Computed values

compound  symmetry  system  functional  remark  result  experimental value
NaAuO2  Pnma  -  a learned potential, which relaxed it where DFT didn't  -  MLIP equilibrium volume V_0 13.24 Å3/atom; formation energy ΔE_f predicted by a machine-learned interatomic potential (MLIP) for its own relaxed structure -0.830 eV per atom; ΔE_hull from MLFF-only structural relaxation 39 meV/atom  -
GeH2·NH3·H2O  P21, monoclinic  -  G₀W₀@r²SCAN  -  offset of the lowest direct bandgap above the fundamental bandgap in one-shot GW before excitonic corrections 0.02 eV  -
LiI3  C2, monoclinic  -  r²SCAN+D4, averaged at 300 K  -  direction-averaged hole mass 1.31 m_0  -
KLiF2  Pnma  -  r²SCAN  -  shear elastic modulus 16.7 GPa; Young's modulus of elasticity 43.4 GPa  -
CdZn(SCN)4  C2  -  r²SCAN  -  r2SCAN-calculated ε_inf 2.30  -
CsMo2SbO8  Pcc2, orthorhombic  -  r²SCAN  or more  maximum eigenvalue of the hole effective-mass tensor 50 m_0  -
PO2  Cc, monoclinic  -  HSE06  -  calculated minimum direct band gap 6.87 eV; calculated density 2.34 g cm⁻³; signed distance to the hull of all other phases (positive above) 31 meV/atom  P2O4 (phase not stated): density 2.54 g/cm³ (molecular formula P4O8)
CaAlSiH  P3m1, trigonal  -  r²SCAN  -  optical permittivity ε_opt 12.10; lowest Γ-point optical vibrational wavenumber 171 1/cm; wavenumber of the highest vibrational mode at the Brillouin zone center with TO–LO splitting 1380 1/cm; average frequency of the IR-active modes 214 1/cm  -
Mn2Fe2N  P4/mmm, tetragonal  -  r²SCAN  -  total magnetic moment per atom 0.98 μ_B/atom  -
CsI3Br3  P1, triclinic  -  HSE06  -  calculated electronic band gap 2.54 eV  -
LiCoSi  P4/nmm, tetragonal  -  r²SCAN  -  calculated density 3.71 g cm⁻³; cohesive energy (E_coh) 3.96 eV per atom; total density of states (TDOS) at E_F 0.247 per eV per atom  -
K4HgP2  R-3m, rhombohedral  temperature: 300  Boltzmann equation in PET-MAD (on a structure that the potential relaxed and DFT didn't)  -  direction-averaged lattice thermal conductivity at room temperature from the phonon BTE with a machine-learning interatomic potential 1.10 W/(m K); lattice contribution to the thermal conductivity at room temperature, maximum over all directions (Boltzmann transport, machine-learnt potential) 1.20 W/(m K); lattice contribution to the thermal conductivity at room temperature, minimized over direction (Boltzmann equation, ML interatomic potential) 1.10 W/(m K); highest-to-lowest directional ratio of lattice thermal conductivity κ_l at room temperature obtained by solving the BTE with a machine learning potential (MLP) 1.13; mean phonon thermal conductivity κ_ph at room temperature for isotopically pure material (Boltzmann transport, machine-learned force field) 1.10 W/(m K); mean frequency-normalised phonon linewidth at room temperature from MLIP-based Boltzmann transport 4.9 %  -
calcium tin oxide (CaSnO3)  Imma, orthorhombic  -  r²SCAN  -  mean atomic volume 12.5 Å3/atom  CaSnO3 (Pm-3m): volume 10.97 Å³/atom (diffraction)
neighborite (sodium magnesium fluoride)  -  -  r²SCAN+rVV10  -  calculated electronic band gap 8.06 eV  -
CaBe2N2  P-3m1, trigonal  -  HSE06  -  calculated electronic band gap 3.09 eV  -
PtGa  Pnma, orthorhombic  -  linear response in PBEsol  -  λ_ep 0.42  -